{"formula": "ZnBeO2", "sg": "Pna21", "xc": "r²SCAN+rVV10", "B_0 [GPa]": 187}
{"formula": "MgZn2Te3", "sg": "Imm2", "xc": "r2SCAN meta-GGA", "B_0 [GPa]": 45}
{"formula": "RhPdB", "sg": "Fdd2", "xc": "r2SCAN meta-GGA", "B_0 [GPa]": 237}
{"formula": "cubic V3Si", "experimental value": "bulk modulus 176 GPa (300 K)", "xc": "DFT (PBEsol)", "B_0 [GPa]": 211}
{"formula": "Ti5SiSb2", "sg": "I4/mcm", "xc": "r2SCAN meta-GGA", "B_0 [GPa]": 131}
{"formula": "Sc3AsTe3", "sg": "P21/m", "xc": "r2SCAN meta-GGA", "B_0 [GPa]": 48}
{"formula": "ordered InSb0.5P0.5", "sg": "R3m", "xc": "r2SCAN meta-GGA", "B_0 [GPa]": 52}
{"formula": "Tm2CdIn5", "sg": "Pbam", "xc": "r2SCAN meta-GGA", "B_0 [GPa]": 65}
{"formula": "Bi2Sn3Se6", "sg": "R-3m", "xc": "r²SCAN+rVV10", "B_0 [GPa]": 41}
{"formula": "Ag2SiO3", "sg": "P212121", "xc": "r2SCAN meta-GGA", "B_0 [GPa]": 98}
{"formula": "high-temperature LaBO3", "xc": "r2SCAN meta-GGA", "B_0 [GPa]": 111}
{"formula": "Hg3BeS4", "sg": "I-42m", "xc": "r2SCAN meta-GGA", "B_0 [GPa]": 67}